DFT results

1. TiHfSrBaO6 (F-43m, #216): r2SCAN lattice parameter a 8.095 Å, theoretical density 6.853 g/cm³, average nearest-neighbour interatomic distance 2.160 Å
2. Zn4MgS5 (R3m, #160), +0.5% biaxial strain in the (0001) plane: PBE lattice parameter a 3.901 Å, c-axis length 47.56 Å, theoretical density 3.546 g/cm³, average nearest-neighbour interatomic distance 2.369 Å, minimum distance from Mg to its nearest neighbors 2.417 Å, longest Mg–neighbour distance in the first coordination sphere 2.469 Å
3. Cd6Se5Te (R3, #146): LDA lattice parameter a 7.454 Å, c-axis length 21.12 Å, theoretical density 5.866 g/cm³, average nearest-neighbour interatomic distance 2.621 Å
4. IrNiSr3O6 (R-3c, #167): PBE+U lattice parameter a 9.673 Å, c-axis length 11.31 Å [experiment: a = 9.578, c = 11.132 Å (K4CdCl6 type)]
5. IrSi (F-43m, #216), at 12 GPa: PBEsol lattice parameter a 5.179 Å, theoretical density 10.53 g/cm³, average nearest-neighbour interatomic distance 2.243 Å, Ir-site bond length averaged over the 4 nearest neighbours 2.243 Å [experiment: IrSi (Pnma) at ambient pressure: density 13.065 g/cm³ (X-ray)]
6. Co3Ir3MoTa (Amm2, #38), +1.5% biaxial strain in the (010) plane: PBEsol lattice parameter a 4.325 Å, length of lattice vector b 5.316 Å, c-axis length 9.290 Å, theoretical density 16.02 g/cm³, average nearest-neighbour interatomic distance 2.576 Å, minimum distance from Co to its nearest neighbors 2.505 Å
7. TiZr (Pm-3m, #221): PBE lattice parameter a 3.419 Å, theoretical density 5.779 g/cm³, average nearest-neighbour interatomic distance 2.961 Å, minimum distance from Ti to its nearest neighbors 2.961 Å, longest Ti–neighbour distance in the first coordination sphere 2.961 Å
8. InGaAl2P4 (Pm): PBE lattice parameter a 6.878 Å, length of lattice vector b 3.970 Å, c-axis length 6.889 Å, theoretical density 3.395 g/cm³, average nearest-neighbour interatomic distance 2.403 Å, β angle of the conventional unit cell 109.5 degrees
9. beta-GaCuO2: PBEsol lattice parameter a 5.338 Å, length of lattice vector b 6.444 Å, c-axis length 5.423 Å, theoretical density 5.884 g/cm³, average nearest-neighbour interatomic distance 1.877 Å, minimum distance from O to its nearest neighbors 1.855 Å [experiment: a = 5.46, b = 6.61, c = 5.274 Å (293 K, synchrotron powder X-ray diffraction, on the paper's own axes); GaCuO2 (R-3m): density 6.034 g/cm³ (X-ray)]
10. HfCr2O5 (C2/c, #15): PBE+U lattice parameter a 10.10 Å, length of lattice vector b 5.274 Å, c-axis length 7.364 Å, β angle of the conventional unit cell 111.2 degrees
11. TaLaO4 (Cmc21, #36), +1% biaxial strain in the (001) plane: LDA lattice parameter a 3.962 Å, length of lattice vector b 14.62 Å, c-axis length 5.500 Å, theoretical density 8.005 g/cm³, average nearest-neighbour interatomic distance 2.012 Å, minimum distance from La to its nearest neighbors 2.347 Å [experiment: TaLaO4 (Cmc21): a = 3.931, b = 14.793, c = 5.618 Å (diffraction, on the paper's own axes)]
12. K2VO3F (Pnma): PBE+U lattice parameter a 8.063 Å, length of lattice vector b 6.344 Å, c-axis length 10.46 Å
13. SnCdBr6 (R3, #146): PBE+D3(BJ) lattice parameter a 6.800 Å, c-axis length 18.75 Å, theoretical density 4.714 g/cm³, average nearest-neighbour interatomic distance 2.668 Å
14. Mn3Cs2O4 (C2/c, #15): PBE+U lattice parameter a 16.31 Å, length of lattice vector b 7.015 Å, c-axis length 6.029 Å, β angle of the conventional unit cell 101.2 degrees
15. SnGeSi4O12 (C2, #5), -2% biaxial strain in the (001) plane: PBE lattice parameter a 14.13 Å, length of lattice vector b 4.881 Å, c-axis length 9.084 Å, theoretical density 3.335 g/cm³, average nearest-neighbour interatomic distance 1.655 Å, minimum distance from Si to its nearest neighbors 1.624 Å
16. rhombohedral Al4C3, -1.6% biaxial strain in the (0001) plane: PBE lattice parameter a 3.300 Å, c-axis length 25.24 Å, theoretical density 3.012 g/cm³, average nearest-neighbour interatomic distance 1.963 Å, minimum distance from C to its nearest neighbors 1.928 Å, longest C–neighbour distance in the first coordination sphere 2.202 Å [experiment: unstrained Al4C3 (D7_1 type, R-3m): a = 3.33, c = 24.98 Å; unstrained Al4C3 (hexagonal, R-3m): density 2.95 g/cm³ (298 K)]